According to PW91, Te-site Sb (SbTe) in a sheet of InTeI (dopant: Sb, 25%) (remark: doubtful) has a net μ_spin per cell of 0.333 μ_B and a largest on-site spin moment of 0.046 μ_B.

At the DFT (LDA) level, the (101) face of tetragonal Zr2Ir (I4/mcm) (6.4 Å slab) shows an electron work function of 3.6 eV.

At the DFT-PBEsol level, Ga-site Fe (FeGa) in orthorhombic Ga2AlAs3 (Imm2) (1/10 substitution) shows a lattice parameter along the a axis of 4.018 Å, a length of lattice vector b of 12.05 Å, a lattice parameter c of 5.673 Å, an average bond length at the dopant site (4 nearest neighbors) of 2.389 Å and a volume change per atom of -0.525 %.

According to DFT (LDA), a (0001)-oriented film of nickel (Ni) (~12 Å thick, outermost Ni replaced by Co) has an electron work function of 5.5 eV.

At the DFT-PBEsol level, a neutral Mo-on-Ge antisite in WMoGeSi3 (Amm2) (36-atom cell) (remark: doubtful) shows a density of states N(E) averaged over approximately EF ± 0.4 eV of 0.285 states/eV per atom.

At the DFT-PBE level, trigonal Ni2Ga3 (P-3m1) shows a ΔHf of -0.4 eV per atom.

At the DFT-PBEsol level, the (100) face of monoclinic YSc2In3N6 (C2/m) (9.8 Å slab) shows an electron work function of 4.4 eV.

At the DFT-r2SCAN level, a neutral interstitial H atom (H_{i}) in trigonal Si2GeSn (P3m1) (32 atoms/cell) shows a maximum host-atom displacement of 0.741 Å.

According to DFT-PBEsol, the (111) face of Cu3Au-type TiZn3 (6.7 Å slab) has a mean nearest-neighbor separation of 2.681 Å, a film thickness measured between the outermost atomic centers of 4.467 Å and a smallest interatomic separation of 2.651 Å.

According to PET-OMat-S+D3(BJ) (machine-learned potential), monoclinic AsSbS3 (C2/m) has a mean atomic volume of 23 A^3/atom.

At the DFT-PBEsol level, δ-Pd2Al3 shows a lattice parameter along the a axis of 4.200 Å and a lattice parameter c of 5.165 Å. As measured, Pd2Al3 (P-3m1) has a = 4.227, c = 5.167 Å.

According to DFT-PBE, the (110) surface of LiF (Fm-3m) (12.9 Å film) has an ionization potential of 7.2 eV. Experimentally, LiF (Fm-3m) has an ionisation energy of 12 eV (approximate value, top of F 2p valence band).